Calculated properties

Task: estimate the HISS result for tetragonal Co3Ga6Ni2Rh [I4/mmm] (at the lattice parameters of RhCo3Ni2Al6).
Answer: density of states N(E) averaged over approximately EF ± 0.4 eV 0.197 states/eV per atom and spin polarization near the Fermi level 1.01 %

Task: estimate the GGA-PBEsol result for triclinic Ni13Pd2 [P-1].
Answer: density of states N(E) averaged over approximately EF ± 0.4 eV 1.493 states/eV per atom, spin polarization near the Fermi level -66.15 % and maximum local spin moment 0.695 μ_B

Q: What does vdW-DF-cx give for monoclinic CdFe3N4 [Pc]?
A: The density of states N(E) averaged over approximately EF ± 0.4 eV is 0.653 states/eV per atom.

Task: estimate the r²SCAN result for tetragonal InTe2Y [P4/mmm].
Answer: density of states N(E) averaged over approximately EF ± 0.4 eV 0.276 states/eV per atom

Q: What does GGA-PBEsol give for WCrSi4C6 [P3m1] (+2.4% biaxial strain in the (0001) plane, other dimensions held)?
A: The density of states N(E) averaged over approximately EF ± 0.4 eV is 0.253 states/eV per atom, the spin polarization near the Fermi level is 13.71 %, the maximum local spin moment is 1.905 μ_B and the direction-averaged in-plane stress σip (positive for tension) is 12.03 GPa.

Q: What does r²SCAN give for Hf2TiNi4Ge4 [Immm] (+0.8% uniaxial strain along [010])?
A: The density of states N(E) averaged over approximately EF ± 0.4 eV is 0.409 states/eV per atom, the strain energy is 0.560 meV/atom and the σ (uniaxial, tension positive) is 1.637 GPa.

Q: What does GGA-PBEsol give for rhombohedral CoIrZr2 [R-3m] ([110], [001] shear strain component = +2.25%)?
A: The density of states N(E) averaged over approximately EF ± 0.4 eV is 0.758 states/eV per atom, the maximum local spin moment is 1.125 μ_B, the strain energy is 1.550 meV/atom and the τ is 1.289 GPa.

Task: estimate the DFT-LDA result for tetragonal Ga5Mn2 [P4/mbm] (pressure: 12 GPa).
Answer: density of states N(E) averaged over approximately EF ± 0.4 eV 0.531 states/eV per atom, spin polarization near the Fermi level -14.75 % and maximum local spin moment 1.693 μ_B
In the lab, Ga5Mn2 (P4/mbm) at ambient pressure shows an ordered moment of 1.777 μB (for Mn, neutron diffraction).

Q: What does SCAN+rVV10 give for cubic CuMgScZn [F-43m]?
A: The density of states N(E) averaged over approximately EF ± 0.4 eV is 0.500 states/eV per atom.

Task: estimate the GGA-PBEsol result for monoclinic Pt2Se8SnTa [P2/m].
Answer: density of states N(E) averaged over approximately EF ± 0.4 eV 0.271 states/eV per atom

Task: estimate the BLYP result for orthorhombic BPd2 [Pnnm] (pressure: 4 GPa).
Answer: density of states N(E) averaged over approximately EF ± 0.4 eV 0.261 states/eV per atom

Q: What does GAM give for tetragonal CrMo4Si3 [I4/mcm] (+1% biaxial strain in (100), no Poisson relaxation)?
A: The density of states N(E) averaged over approximately EF ± 0.4 eV is 0.754 states/eV per atom.

Q: What does DFT-LDA give for hexagonal NbTe2 [P6_3/mmc] (+2% (0001) biaxial strain)?
A: The density of states N(E) averaged over approximately EF ± 0.4 eV is 0.689 states/eV per atom.

Task: estimate the LDA+U result for tetragonal KScTe4 [P4/nbm].
Answer: density of states N(E) averaged over approximately EF ± 0.4 eV 0.285 states/eV per atom

Q: What does OFR2 give for Ag2ZnAlTe4 [Ama2]?
A: The density of states N(E) averaged over approximately EF ± 0.4 eV is 0.348 states/eV per atom.

Q: What does MVS give for hexagonal Se8TaW3 [P-6m2] ([11-20] axis strained uniaxially by +1%)?
A: The density of states N(E) averaged over approximately EF ± 0.4 eV is 0.187 states/eV per atom.

Task: estimate the r²SCAN result for orthorhombic CdMg2Se4Sn [Fmmm].
Answer: density of states N(E) averaged over approximately EF ± 0.4 eV 0.073 states/eV per atom and energy difference ΔE with respect to the Pmm2 ordered configuration 0.270 meV/atom

Task: estimate the DFT-LDA result for rhombohedral IrNb7 [R-3m].
Answer: density of states N(E) averaged over approximately EF ± 0.4 eV 0.851 states/eV per atom

Task: estimate the GGA-PBEsol result for ZrCd2 [I41/amd].
Answer: density of states N(E) averaged over approximately EF ± 0.4 eV 0.870 states/eV per atom

Task: estimate the GGA-PBEsol result for trigonal Nb7O30W6 [P3].
Answer: density of states N(E) averaged over approximately EF ± 0.4 eV 0.414 states/eV per atom

Task: estimate the DFT-LDA result for hexagonal Al3CuLiNiY3 [P-62c] (+2.4% (0001) biaxial strain).
Answer: density of states N(E) averaged over approximately EF ± 0.4 eV 0.818 states/eV per atom

Task: estimate the BEEF-vdW result for Hf3SnC2 [P63/mmc] (on the lattice of Hf3GaC2).
Answer: density of states N(E) averaged over approximately EF ± 0.4 eV 0.243 states/eV per atom

Q: What does MS-PBEl give for triclinic CuWO4 [P-1] (+1.2% biaxial strain in the (001) plane)?
A: The density of states N(E) averaged over approximately EF ± 0.4 eV is 0.349 states/eV per atom.

Task: estimate the GGA-PBEsol result for monoclinic Fe2MnNi8 [C2/m] (uniaxial strain ∥ [100]: +3.6%, transverse dimensions constant).
Answer: density of states N(E) averaged over approximately EF ± 0.4 eV 1.117 states/eV per atom, spin polarization near the Fermi level -38.80 %, maximum local spin moment 3.211 μ_B and σ (uniaxial, tension positive) 10.94 GPa

Q: What does rMS-RPBEl give for Ti4Ru2NiAl9 [P4mm] (+3% uniaxial strain along [001], other dimensions held)?
A: The density of states N(E) averaged over approximately EF ± 0.4 eV is 0.675 states/eV per atom.

Task: estimate the MS2 result for monoclinic Ge8Mo3Ti [Pm].
Answer: density of states N(E) averaged over approximately EF ± 0.4 eV 0.404 states/eV per atom

Q: What does r²SCAN give for orthorhombic AgAuLa2Mg4 [Amm2] (Amm2 configuration, 44% heteroatomic pairs)?
A: The density of states N(E) averaged over approximately EF ± 0.4 eV is 0.597 states/eV per atom and the ΔE relative to the Amm2 ordered structure (67% unlike pairs) is -1.155 meV/atom.

Q: What does GGA-PBEsol give for NiAg [Pmma] (no spin)?
A: The density of states N(E) averaged over approximately EF ± 0.4 eV is 1.719 states/eV per atom and the energy with respect to the ferromagnetically initialized state is 2.62 meV per Ni atom.

Task: estimate the BEEF-vdW result for hexagonal Ba3O3S4Ta2 [P6_3].
Answer: density of states N(E) averaged over approximately EF ± 0.4 eV 0.302 states/eV per atom

Task: estimate the MGGAC result for orthorhombic IrO8Ti2W [Cmm2] ([001] axis strained uniaxially by +0.75%).
Answer: density of states N(E) averaged over approximately EF ± 0.4 eV 0.235 states/eV per atom

Task: estimate the GGA-PBEsol result for orthorhombic CoFeSi [Pnma] (pressure: 5 GPa).
Answer: density of states N(E) averaged over approximately EF ± 0.4 eV 1.153 states/eV per atom, spin polarization near the Fermi level -14.44 % and maximum local spin moment 0.495 μ_B

Task: estimate the BEEF-vdW result for orthorhombic CuNi7PtRu3 [Pmmm] (at the lattice parameters of Fe3CuPtNi7).
Answer: density of states N(E) averaged over approximately EF ± 0.4 eV 1.729 states/eV per atom